Calculated properties

Ti2Ga (#194) was studied in vdW-DF2, where its volume per atom equals 17.0 Å³/atom. Measurements on it find a volume of 16.15 Å³/atom (diffraction).